First-principles data

formula  symmetry  system  theory  mean atomic volume [Å³/atom]  measured
c-HfO₂  -  -  GGA-PBE  10.8  volume = 11.15 Å³/atom (diffraction)
AgNi  No. 123  +1.2% uniaxial strain along [001]  GGA-PBEsol  13.5  -
Hf2ZrTiO8  Pmm2  -2% biaxial strain in the (001) plane  MACE-MPA-0 (machine-learned potential)  20.1  -
Y₂AlN₃  No. 164  at 8 GPa  r²SCAN  12.0  -